Calculated properties

formula & space group & system & theory & remark & result & expt. \\
\hline
Co-Ag-Al compound CoAgAl2 & #123 & - & DFT (PBEsol) & - & N(E) within ~0.2 eV of EF 0.358 states/eV per atom; Fermi velocity averaged over the Fermi surface 5.987 10⁵ m/s; spin polarization ratio near the Fermi energy 4.47 %; maximum site-projected spin moment 0.534 μB & - \\
Ba2CsI2P & #187 & substitutional sulfur impurity at the iodine site (S_I), 1 out of 8 & DFT (r2SCAN) & - & ΔE_sub 0.98 eV & - \\
(101) ordered Mg2Si0.5Ge0.5 surface & #123 & t_film = 7.2 Å & DFT (r2SCAN) & - & calculated band gap Eg 0.92 eV & - \\
potassium palladium fluoride K2PdF4 & #139 & - & DFT (PBEsol) & - & lattice parameter a 4.300 Å; lattice parameter c 12.78 Å; crystal density 3.663 g cm⁻³; mean nearest-neighbor separation 2.228 Å; closest atom–atom distance 2.064 Å & - \\
tin lead selenide Sn3PbSe4 & - & isolated sheet & DFT (PBEsol) & - & mean nearest-neighbor separation 2.718 Å; thickness t measured between outermost atomic centres 2.783 Å; lattice parameter a 8.515 Å; length of lattice vector b 8.565 Å; mean nearest-neighbour (NN) distance of tin for a coordination number of 5 2.956 Å; mean nearest-neighbour (NN) distance of lead for a coordination number of 5 2.974 Å & - \\
ordered Hf0.75Zr0.25Al3 & #38 & - & MACE-MPA-0 (machine-learned potential) & - & ΔHf -0.41 eV atom⁻¹ & - \\
(0001) β-N4Si3 surface & #176 & t_film = 7.3 Å & vdW-DF-cx & doubtful: it includes the strain energy of another functional's geometry & surface energy per unit area 3.16 J/m2 & N4Si3 (phase not stated): mean surface energy 1.8 J/m² (powder, clean, not oxidised) \\
ZrO2 & P42/nmc & (100) surface, 5.4 Å film & DFT-LDA & - & ionization energy 4.95 eV & - \\
defect stannite HgIn2Te4 & - & - & WC & - & ΔHf -0.27 eV atom⁻¹ & - \\
ordered CuGa0.5Al0.5O2 & #164 & substitutional silicon impurity at the gallium site (Si_Ga), 1 out of 4 & DFT (PBEsol) & - & lattice parameter a 2.891 Å; lattice parameter c 11.45 Å; average nearest-neighbor distance at the 6-coordinate dopant site 1.825 Å; relative change in mean atomic volume -0.765 % & - \\
Au-Cd compound AuCd3 & #221 & substitutional platinum impurity at the gold site (Pt_Au), 1 out of 8 & DFT (PBEsol) & - & N(E) within ~0.4 eV of EF 0.246 states/eV per atom & - \\
(110) cubic double perovskite Ba2O6TaY surface & - & t_film = 12.0 Å & PET-OMat-S (machine-learned potential) & - & surface energy per unit area 1.20 J/m2 & - \\
ordered MoS1.5Se0.5 & #8 & isolated sheet, 2 ML & PBE+D3(BJ) & doubtful & ionization energy 5.67 eV & - \\
gallium aluminum oxide GaAlO3 & #148 & - & PW91 & - & calculated band gap Eg 3.76 eV & GaAlO3 (alloy, R-3c): band gap 6.45 eV (film, XPS energy-loss onset) \\
(11-20) ordered CdSe0.5Te0.5 surface & #156 & t_film = 8.9 Å & HSE06@PBE & - & ionization energy 6.04 eV & - \\
aluminum oxide Al2O3 & #148 & neutral aluminum-site vacancy (V_Al) (site 1 of 3), Al-rich limit, 40-atom supercell & DFT (PBE) & - & energy of formation 11.88 eV & - \\
ordered SnSe1.25S0.75 & #8 & - & DFT (PBE) & - & bulk modulus 33 GPa & - \\
Al4GeO8 & C2/m & (001) surface, 7.6 Å film & rigid-ion Morse (force field) & - & surface energy per unit area 2.21 J/m2 & - \\
indium aluminum nitride In5AlN6 & #157 & - & PBEsol+D3(BJ) & doubtful: it includes the strain energy of another functional's geometry & ΔHf -0.29 eV atom⁻¹ & - \\
CGeSiSn & #6 & substitutional boron impurity at the carbon site (B_C) (next to 3 Si and 1 Sn), dopant: B, 16.7% & DFT (r2SCAN) & - & lattice parameter a 6.566 Å; length of lattice vector b 3.659 Å; lattice parameter c 9.236 Å; average nearest-neighbor distance at the 4-coordinate dopant site 2.122 Å; relative change in mean atomic volume 1.033 % & - \\
Cs4HfZrI7Br5 & P1 & - & HSE06@PBE & - & calculated band gap Eg 3.08 eV & - \\
indium gallium antimonide In2GaSb3 & #44 & (010) facet, t_film = 6.8 Å & DFT (PBEsol) & - & surface energy per unit area 0.50 J/m2 & - \\
S2Se2SnZr & - & isolated sheet & DFT (PBEsol) & - & lattice parameter a 3.687 Å; length of lattice vector b 6.544 Å; mean nearest-neighbor separation 2.606 Å; thickness t measured between outermost atomic centres 3.231 Å; mean nearest-neighbour (NN) distance of selenium for a coordination number of 3 2.693 Å & - \\
YLuNb2O8 & P1 & - & DFT (PBE) & - & average volume per atom 12.0 A^3/atom & - \\
Ni-Sn-Bi compound Ni3Sn2Bi2 & #12 & - & DFT-LDA & doubtful: it includes the strain energy of another functional's geometry & ΔHf -0.01 eV atom⁻¹ & - \\
ordered MoSe0.5Te1.5 & #156 & neutral tellurium-site vacancy (V_Te) (site 1 of 3), supercell of 24 atoms & vdW-DF & - & calculated energy separation between the highest filled and lowest empty states 0.165 eV & - \\
(10-10) ordered Zr0.5Ti0.5N surface & #166 & t_film = 5.4 Å & DFT (PBE) & - & N(E) within ~0.2 eV of EF 0.557 states/eV per atom & - \\
InGa2AlO6 & R3 & - & PW91 & doubtful: it includes the strain energy of another functional's geometry & ΔHf -2.04 eV atom⁻¹ & - \\
(100) AsIn2N surface & #31 & t_film = 5.8 Å & DFT (PBE) & - & ionization energy 5.13 eV & - \\
MgGeN2 & P3m1 & under +2% of biaxial strain in the (0001) plane (on the ordered crystal's own axes) & DFT (PBEsol) & - & lattice parameter a 3.273 Å; lattice parameter c 5.316 Å & - \\
Co3Ge2SiTa3 & #189 & - & DFT (PBE) & - & net magnetization 0.15 μ_B/atom & - \\
cadmium zinc selenide CdZn2Se3 & #156 & neutral cadmium-site vacancy (V_Cd), supercell of 24 atoms & DFT (r2SCAN) & doubtful: the moment doesn't fit the electron count, so bands are partly filled on this k-mesh & net magnetic moment of the simulation cell (spin only) 0.778 μB; maximum site-projected spin moment 0.078 μB & - \\